Simulation summary

Ba₂LaAg₃O₇ (Pmmm) by PBEsol → formation enthalpy -1.6 eV atom⁻¹
Sr₂CaRu₃O₉ (P4/mmm) by PBEsol → volume 12 Å³ per atom
BiAsSe₂ (P3m1) by vdW-DF-cx → volume 27 Å³ per atom
Li₂TaNbO₆ (R3), uniaxial strain ε = +4.5% along [11̄00] by PBEsol → volume 11 Å³ per atom
Zr₂GeSiO₈ (Imm2) by r²SCAN → directional harmonic mean hole mass ⟨1/mh*⟩⁻¹ 1.750 m₀
SnCuO₂ (P4mm) by rVV10 → lattice parameter along the a axis 3.896 Å, volumetric mass density 5.636 g/cm³, average nearest-neighbor distance ⟨dNN⟩ 2.056 Å
rock-salt PbSe by vdW-DF-cx → volume 29 Å³ per atom [expt.: volume 28.71 Å³/atom (diffraction)]
GeGa (I-4m2) by PBE → volumetric mass density 6.145 g/cm³, average nearest-neighbor distance ⟨dNN⟩ 2.683 Å, lattice parameter along the a axis 5.169 Å, unit-cell edge length c 2.879 Å, average nearest-neighbor distance at the 6-coordinate Ge site 2.748 Å
Pb5Sn2S5Se2 (R3m), +3% biaxial strain in the (10-10) plane by PBE → unit-cell edge length c 75.23 Å, volumetric mass density 6.654 g/cm³, average nearest-neighbor distance ⟨dNN⟩ 2.895 Å, min. S–1NN distance 2.872 Å, maximum distance from S to its first-shell neighbors 3.199 Å, out-of-plane strain normal to (101̄0) -2.062 %
NiFe2S4 (Fd-3m) by PBEsol → density of states within about 0.4 eV of the Fermi energy 0.884 states/eV per atom, DOS spin polarization near EF -42.22 %, maximum site-projected spin moment 0.914 Bohr magnetons
Ba₃ZnP₂Se (P4/mmm) by PBEsol (remark: doubtful: it includes the strain energy of another functional's geometry) → formation enthalpy -1.1 eV atom⁻¹
WGeO₄ (Cmmm) by PBEsol → volumetric mass density 8.620 g/cm³, average nearest-neighbor distance ⟨dNN⟩ 1.908 Å, lattice parameter along the a axis 6.505 Å, lattice constant b 6.761 Å, unit-cell edge length c 2.808 Å, average nearest-neighbor distance at the 6-coordinate W site 2.020 Å